HSEsol predicts that sulvanite Cu3NbS4 in P-43m has a calculated direct band gap of 3.177 eV.
HSE06@PBE predicts that orthorhombic dicalcium silicide (strained +1.8% in shear between [100] and [010]) has a calculated direct band gap of 0.675 eV. In experiments on unstrained Ca2Si (Pnma), the band gap is 0.9 eV (298 K).
HSE06@PBE predicts that orthorhombic TaSbO5 in Pmma (external pressure of 8 GPa) has a calculated direct band gap of 2.698 eV.
GGA-PBEsol gives Ga8P5As3 in Pm a calculated direct band gap of 0.850 eV.
PBE+D3(BJ) gives W2SSe3 in C2/m (+2% biaxial strain in the (100) plane) a calculated direct band gap of 1.371 eV.
GGA-PBEsol predicts that a two-dimensional crystal of potassium iodide (KI) (with the lattice vectors of TlI) has a calculated direct band gap of 4.159 eV.
HSE06@PBE predicts that SnGe3Se4 in Pm (+1.5% uniaxial strain along [010], other dimensions held) has a calculated direct band gap of 1.288 eV.
HSE predicts that rhombohedral K4Cl3Br in R-3m (biaxially strained by +3% in the (0001) plane) has a calculated direct band gap of 5.920 eV.
rVV10 predicts that rhombohedral ScAlCl6 in R3 has a calculated direct band gap of 3.771 eV.
r²SCAN gives stannite Cu2CdGeSe4 in I-42m (-2.4% biaxial strain in the (001) plane) a calculated direct band gap of 0.167 eV. When Cu2CdGeSe4 (I-42m) is measured, the optical gap is 1.2 eV (taken as a direct gap, at 300 K, from a Tauc plot of absorption, on a single crystal).
HSE gives trigonal Al3P2Sb in P3m1 (with the lattice vectors of Ga3P2Sb) a calculated direct band gap of 1.294 eV.
HSE03 predicts that trigonal GeBi3SbSe7 in P3m1 (remark: doubtful: the step to a band edge, which was taken from another method's bands, may not hold here) has a calculated direct band gap of 0.417 eV.
LDA gives monoclinic vanadium trifluoride oxide (VOF3) in P21/c (biaxially strained by +0.75% in the (010) plane) a calculated direct band gap of 3.295 eV.
HSE06@PBE predicts that orthorhombic PbAg2GeSe4 in Ama2 has a calculated direct band gap of 1.862 eV.
r²SCAN gives orthorhombic Sc2Ag2TeSe3 in Fmm2 a calculated direct band gap of 1.561 eV.
PBE+D3 gives Ag2PbAsI in P3m1 a calculated direct band gap of 0.659 eV.
HSE06@PBE predicts that Sr2CaMoO6 in Fm-3m (on the lattice of Ba2CaMoO6) has a calculated direct band gap of 3.908 eV. Measurements on unstrained Sr2CaMoO6 (P21/c) find a band gap of 2.7 eV (powder, diffuse reflectance).
PBE+D3(BJ) gives CsRbCl2 in P4/mmm (+2% biaxial strain in the (001) plane) a calculated direct band gap of 4.708 eV.
GGA-PBEsol predicts that cubic perovskite YAlO3 in Pm-3m (at 7.5 GPa) has a calculated direct band gap of 3.417 eV.
HSE06@PBE predicts that rhombohedral Al3GaO6 in R3 (uniaxial [11-20] strain of -1%) has a calculated direct band gap of 6.754 eV. In the lab, Al3GaO6 (alloy, R-3c) shows a band gap of 7.88 eV (film, XPS energy-loss onset).
GW (G₀W₀@LDA) gives hexagonal diamond elemental silicon a calculated direct band gap of 1.664 eV. When Si (diamond, Fd-3m) is measured, the smallest direct gap is 3.3 eV (300 K).
GGA-PBE predicts that orthorhombic SnSiO4 in Cmmm (biaxially strained by -3% in the (001) plane) has a calculated direct band gap of 2.657 eV.
HSE06@PBE predicts that HfZrO4 in I41/a has a calculated direct band gap of 6.306 eV.
HSEsol gives WMoO6 in Cmmm (at 15 GPa) a calculated direct band gap of 1.257 eV.